DFT results

Formula	Symmetry	System	experiment	Functional	Remark	Cell volume per atom [Å³ per atom]
LaAu6Si2 (lanthanum gold silicide)	P4/mmm, tetragonal	-0.8% equibiaxial strain in (001)	-	r2SCAN meta-GGA	-	18.7
Rb2PbTe2 (rubidium lead telluride)	Ibam, orthorhombic	-	-	r2SCAN meta-GGA	-	47.2
intermetallic Rh3IrAl4	P4/mmm, tetragonal	under 10 GPa pressure	-	GGA-PBEsol	-	12.7
CsMg3ZnNAs2	Pmm2, orthorhombic	-	-	GGA-PBEsol	-	21.7
Na2AuCoO4 (sodium gold cobalt oxide)	Pm, monoclinic	-1% equibiaxial strain in (100)	-	CHGNet 0.3.0 (machine-learned potential)	-	14.4
Rb3TaCO8	Cm	-	-	r2SCAN meta-GGA	-	17.4
Hf2Sn3S6Se4	P3m1, trigonal	-	-	HSE06+D3	-	24.3
ordered Ba0.5Ca0.5SnO3	R32, rhombohedral	-	-	r2SCAN meta-GGA	-	13.5
Bi3S3O2	I4/mmm	-	volume 20.31 Å³/atom (diffraction)	SevenNet-0+D3(BJ) (machine-learned potential)	-	20.5
Cu2CdSiTe4	Aem2, orthorhombic	-	-	GGA-PBEsol	-	27.5
Ga2Al4N3P3	Cm	+2% biaxial strain in the (100) plane	-	PET-OMAD-S (machine-learned potential)	-	15.4
LiZrRhPb	F-43m	-	-	r2SCAN meta-GGA	-	17.4
C2H5F6N2Bi	P21/c	-	-	rVV10	-	11.5
Cd2Mg6S5Te3	P3m1	+0.5% biaxial strain in the (0001) plane	-	HSE06 hybrid DFT	-	27.2
B2 IrAl	Pm-3m	-	-	GGA-PBEsol	-	13.4
Cu3As2O8	P-1	-1.5% uniaxial strain along [100]	unstrained Cu3As2O8 (P21/c): volume 11.85 Å³/atom (diffraction)	GGA-PBEsol	not the ground state	11.8
intermetallic VMoIr10	Imm2, orthorhombic	-	-	r2SCAN meta-GGA	-	14.2
intermetallic Co3Pt2Fe3	R-3m, rhombohedral	-	-	r2SCAN meta-GGA	-	12.8
ordered Pd2In0.5Ga2.5	Cm, monoclinic	-	-	SOGGA	-	16.4
intermetallic Ru2CoPt4Cu	P4/mmm, tetragonal	-0.5% equibiaxial strain in (001)	-	rVV10	-	14.6
PdSnTeSe3	P2_1, monoclinic	under uniaxial strain of +2% in the [010] direction	-	PET-MAD-S 1.6 (machine-learned potential)	-	27.3
intermetallic Ce2MnIr2	C2/m, monoclinic	-	-	GGA-PBEsol	-	19.6
Ti2ReSe2Te4	P3m1	-	-	rVV10	-	26.2
intermetallic Ba2Rh2Zn	R-3m, rhombohedral	-	-	r2SCAN meta-GGA	-	33.2